ZrSm<sub>2</sub>PbO<sub>7</sub> [P2/c] was studied in r2SCAN meta-GGA, where its volume equals 14 Å³ per atom.
Within r2SCAN meta-GGA, Ca6C9H9I2Br10 [P-3] is found to have a volume of 22 Å³ per atom.
CaF2 [Fm-3m] was studied in r2SCAN meta-GGA, where its volume equals 13 Å³ per atom. When it is measured, the volume is 13.58 Å³/atom (diffraction).
Ta<sub>2</sub>Ga<sub>9</sub>Ca<sub>8</sub>CsSi<sub>6</sub>TeO<sub>42</sub> [P1] was studied in r²SCANh, where its volume equals 13 Å³ per atom.